DFT results

Q: What does r2SCAN+rVV10 give for Sr_La in tetragonal La2Rh4AgSb3 in P-4m2, #115 (on 1 of 8 sublattice sites)?
A: The density of states N(E) averaged over approximately E_F ± 0.4 eV is 0.574 states/eV per atom.

Task: estimate the rVV10 result for monoclinic ZrS3 in P21/m, #11.
Answer: lattice parameter along the a axis 5.194 angstrom, unit cell dimension b 3.674 angstrom and unit-cell edge length c 9.048 angstrom
Experimentally, it has a = 5.134, b = 3.636, c = 9.003 Å (powder XRD, on the paper's own axes).